DFT results

Li2PbTiO4 (space group I-4m2) | PBE | lattice constant a: 4.115 Å | lattice constant c: 11.99 Å | density: 5.445 g/cm³ | mean distance to the nearest neighbour: 2.088 Å | shortest distance from Ti to its first shell of neighbours: 1.978 Å | longest distance from Ti to its first shell of neighbours: 2.058 Å
CoVSi2 (space group Pmmm) | PBE | density: 5.836 g/cm³ | mean distance to the nearest neighbour: 2.486 Å | lattice constant a: 3.276 Å | lattice constant b: 3.741 Å | lattice constant c: 3.855 Å | mean distance from the Co site to its 12 nearest neighbours: 2.567 Å
ZrMn2 Laves phase, ferromagnetic | LDA | net moment: 0.00 μB per atom
Co3Ni5Ge2Si2 (space group P3m1) | r2SCAN | density of states within about 0.4 eV of the Fermi level: 0.663 states/eV per atom
Y2ScInN4 (space group R-3m), ε_biax = +1% in the (10-10) plane | PET-MAD-S 1.6+D3(BJ) (machine-learned potential) | volume: 13.3 Å³ per atom
Cu2CdSnTe2S2 (space group Fmm2), +3% (001) biaxial strain, out-of-plane dimension fixed | AM05 | energy relative to the unstrained cell: 16.91 meV/atom | mean in-plane stress, positive in tension: 3.354 GPa
Rb2Se3 (space group Cmc21), -0.75% uniaxial strain along [010] | PBEsol | volume: 32.1 Å³ per atom [experimental value: unstrained Rb2Se3 (Cmc21): volume 34.02 Å³/atom (diffraction)]
SnZnSe2, sheet | PBEsol | mean electron mass: 0.41 electron masses
Bi2FeAlO6 (space group C2/m) | PET-OMat-S (machine-learned potential) | bulk modulus: 119 GPa
rock-salt InN (space group Fm-3m) | LDA (remark: doubtful) | density of states within about 0.2 eV of the Fermi level: 0.027 states/eV per atom
A15 V3Si (space group Pm-3n), at 12 GPa | PBEsol | volume: 11.9 Å³ per atom [experimental value: V3Si (Pm-3n) at ambient pressure: volume 13.03 Å³/atom (diffraction)]
In2Ga2SSe3 (space group P3m1), ε_biax = +4.5% in the (0001) plane | PBE+D3(BJ) | energy relative to the unstrained cell: 26.31 meV/atom | mean in-plane stress, positive in tension: 3.343 GPa
Ge4WSnO8 (space group P2/m) | PBE | density of states within about 0.4 eV of the Fermi level: 0.193 states/eV per atom
RhCo3 (space group Pm-3m) | PET-OMat-S (machine-learned potential) | shear modulus (Hill average): 86.54 GPa | Young's modulus (Hill average): 208.9 GPa | energy relative to the Cmmm structure: -8.24 meV/atom | Poisson's ratio (Hill average): 0.207 | longitudinal speed of sound in a polycrystal: 4.895 km/s | transverse speed of sound in a polycrystal: 2.975 km/s
MnNi2 (space group P-3m1) | PBE | bulk modulus: 245 GPa
Zn3P2 (space group Pn-3m), at 4 GPa | r2SCAN | density of states within about 0.2 eV of the Fermi level: 0.082 states/eV per atom
SrAl2TiO6 (space group R32) | LAK | volume: 10.3 Å³ per atom
TaSnS3Se (space group P3m1) | PBE+D3(BJ) | volume: 21.5 Å³ per atom
SnO (space group Fm-3m) | PBE | shear modulus (Hill average): 23.96 GPa | Young's modulus (Hill average): 66.19 GPa | elastic constant C11: 141.2 GPa | elastic constant C12: 68.38 GPa | elastic constant C44: 17.99 GPa | Poisson's ratio (Hill average): 0.381
Hf2MnCo (space group I4/mmm) | RPBE | net moment: 0.05 μB per atom
MgZn3O4 (space group P3m1), uniaxial strain ε = -1% along [0001] | PBEsol | mean transverse strain: 0.321 %
Sn2Si4C3Ge3 (space group P3m1) | LDA | calculated band gap: 0.00 eV
gamma-WO3, ε_biax = -0.8% in the (001) plane | PBEsol (remark: doubtful) | hole mass (harmonic mean over directions): 1.774 m_e
Sr2MnFeO6 (space group P4/mmm), ε_biax = +1.5% in the (001) plane | LDA | largest spin moment on one atom: 2.724 μB